Computed values

With DFT-PBE, we obtain for a (11-20)-oriented surface of TaFeN2 [P-6m2] (8.8-Å-thick slab) a surface energy per unit area of 1.40 J/m².
Calculations on the (001) surface of AuBe [P213] (9.3 Å film) with DFT-PBE yield a WF of 4.86 eV.
With r2SCAN+D3(BJ), we obtain for MoW2Si6 [C222] an enthalpy of formation of -0.38 eV per atom.
With DFT-PBE, we obtain for a neutral S vacancy (next to 1 Cd and 3 Zn) in Cd3ZnS2Se2 [P3m1] (32-atom cell, from the pure elements) (remark: doubtful: it includes the strain energy of another functional's geometry) a formation enthalpy of 2.61 eV.
Calculations on a free-standing 2D crystal of Ga2In6Se6TeS with DFT-r2SCAN yield a calculated band gap of 1.87 eV.
Calculations on a (11-20)-oriented surface of AlBSb2 [R3m] (4.0-Å-thick slab) with WC yield a calculated band gap of 1.09 eV.
With DFT-PBEsol, we obtain for the (010) surface of SiGe [Ama2] (11.1 Å film, hydrogen-capped) a CBM depth below vacuum of 3.75 eV.
With DFT-PBEsol, we obtain for I substituting for Te in α-GeTe (substituted fraction x = 1/16) an energy of substitution of 0.42 eV.
Calculations on a (001)-oriented surface of B20 CoGe (9.3-Å-thick slab) with DFT-r2SCAN yield a maximum site-projected spin moment of 1.142 μ_B.
With DFT-PBE, we obtain for a neutral Sn vacancy in GeSnO4 [P21/c] (36-atom cell, from the pure elements) a formation enthalpy of 10.83 eV.
With DFT-PBEsol, we obtain for ZnSnO3 [C2/m] an enthalpy of formation of -1.62 eV per atom.
With PET-OMat-S+D3(BJ) (machine-learned potential), we obtain for a (11-20)-oriented surface of CuAuI2 [P3m1] (4.4-Å-thick slab) a surface energy per unit area of 0.22 J/m².
With WC, we obtain for Al8Cu2PtIr [P422] a mean density of states in a window of roughly ±0.4 eV centred on EF of 0.376 states/eV per atom.
With DFT-PBE, we obtain for ilmenite-type NbLiO3 (remark: doubtful: it includes the strain energy of another functional's geometry) an enthalpy of formation of -2.53 eV per atom. When NbLiO3 (rhombohedral, R3c) is measured, the formation enthalpy is -1342 kJ/mol (powder, 298 K, oxide melt solution calorimetry with thermochemical cycle).
Calculations on the (11-20) surface of Ga3AlP3As [R3m] (5.8 Å film) with DFT-PBE yield a CBM depth below vacuum of 4.93 eV.
Calculations on the (11-20) surface of TaVN2 [P-6m2] (8.6 Å film) with SevenNet-0 (machine-learned potential) yield a surface energy per unit area of 1.68 J/m².
With DFT-PBE, we obtain for a (11-20)-oriented surface of delafossite CoPdO2 (4.3-Å-thick slab) a WF of 4.75 eV. In the lab, CoPdO2 (R-3m) shows a work function of 7.8 eV (single crystal, (0001) face, scanning tunnelling microscopy).
With DFT-PBE, we obtain for Ge5SnN8 [Pm] a lattice parameter a of 8.198 angstrom, a unit-cell parameter b of 3.170 angstrom and a lattice constant c of 8.284 angstrom.
With revPBE, we obtain for a (010)-oriented surface of VSi [Amm2] (6.0-Å-thick slab) a WF of 3.91 eV.
With SevenNet-0 (machine-learned potential), we obtain for N substituting for O (site 1 of 2) in MgSb2O6 [P4_2/mnm] (substituted fraction x = 1/24) an energy of substitution of 4.67 eV.
With DFT (LDA), we obtain for GaInSbAs [P3m1] a mean density of states in a window of roughly ±0.2 eV centred on EF of 0.124 states/eV per atom.
Calculations on a neutral W vacancy in WMoC [P21212] (24-atom cell) with r2SCAN+rVV10 yield a mean density of states in a window of roughly ±0.4 eV centred on EF of 0.474 states/eV per atom.
Calculations on Zn substituting for Cu in Cs2CuNbSe4 [Fddd] (25% Zn) with DFT-PBE (remark: doubtful) yield a net magnetic moment of the simulation cell (spin only) of 0.000 μ_B and a maximum site-projected spin moment of 0.000 μ_B.
Calculations on Sn2RbKO3 [R-3m] with DFT-PBEsol yield an elastic modulus C33 of 49.38 GPa, an elastic modulus C44 of 14.58 GPa, an ω_max(Γ) of the simulation cell of 678.4 cm⁻¹, a νH of 0.197, a longitudinal wave speed cL in a polycrystal of 3.588 km/s and a vt (polycrystal) of 2.204 km/s.